According to PBEsol, GaAl6P7 in R3m has a volume per atom of 20 Å3/atom.

According to PET-OMAD-S (machine-learned potential), B20 nickel monosilicide has a volume per atom of 11 Å3/atom. Measurements on NiSi (Pnma) find a volume of 12.09 Å³/atom (diffraction).

At the PBEsol level, Ga7NP6 in No. 119 shows a volume per atom of 19 Å3/atom.

According to r²SCAN+D3(BJ), AuPSeS in P1 has a volume per atom of 23 Å3/atom.

According to HISS, lutetium cobalt silicide (LuCoSi) in No. 129 has a volume per atom of 16 Å3/atom.

According to PET-OMat-S (machine-learned potential), Fe2MnPd intermetallic in No. 65 (remark: not the ground state) has a volume per atom of 13 Å3/atom.

At the PBEsol level, LaLu3S8 in P1 shows a volume per atom of 22 Å3/atom.

At the r²SCAN+SOC level, niobium nitride (Nb3N5) in No. 63 shows a volume per atom of 13 Å3/atom.

According to LDA, antiperovskite Sr3SnO ((001) plane strained biaxially by +2.4%) has a volume per atom of 27 Å3/atom.

At the r²SCAN level, indium(III) antimonide-I (at 1 GPa) shows a volume per atom of 34 Å3/atom. When InSb (F-43m) at ambient pressure is measured, the volume is 34.12 Å³/atom (diffraction).

At the PET-MAD-S 1.6 (machine-learned potential) level, Na2In3Br5 in C2/m shows a volume per atom of 32 Å3/atom.

At the BEEF-vdW level, ordered Al3Mo0.5W0.5Co2 in No. 139 (remark: doubtful) shows a volume per atom of 13 Å3/atom.

According to PBEsol, K2TlGaSe6 in Cm has a volume per atom of 28 Å3/atom.

At the LDA+SOC level, cesium magnesium lead selenide (Cs2MgPbSe4) in No. 121 shows a volume per atom of 31 Å3/atom.

At the PBEsol level, cesium sodium zinc fluoride (Cs2NaZnF6) in No. 225 shows a volume per atom of 16 Å3/atom.

According to HSE06, SrPb4SeS4 in No. 44 has a volume per atom of 27 Å3/atom.

At the r²SCAN level, ordered In0.5Ga0.5As0.5Sb0.5 in No. 160 shows a volume per atom of 29 Å3/atom.

At the LDA level, Ca3Au2 intermetallic in No. 164 shows a volume per atom of 26 Å3/atom.

According to PET-MAD-S 1.6 (machine-learned potential), Mg2Ti2Au2AgZn in No. 115 has a volume per atom of 17 Å3/atom.

At the vdW-DF3-opt2 level, lanthanum rhodium germanide (La2Rh3Ge) in No. 166 ((0001) plane strained biaxially by -1.5%) shows a volume per atom of 19 Å3/atom.

According to rMS-RPBEl, molybdenum tungsten oxide (MoWO5) in No. 38 has a volume per atom of 13 Å3/atom.

At the Stillinger-Weber (force field) level, Zn4Hg3S6Se in No. 160 (at 1 GPa) shows a volume per atom of 22 Å3/atom.

At the PET-OMAD-S (machine-learned potential) level, Hf2RuRh in Fm-3m shows a volume per atom of 17 Å3/atom.

At the r²SCAN+SOC level, indium tin sulfide (In2SnS) in No. 166 shows a volume per atom of 25 Å3/atom.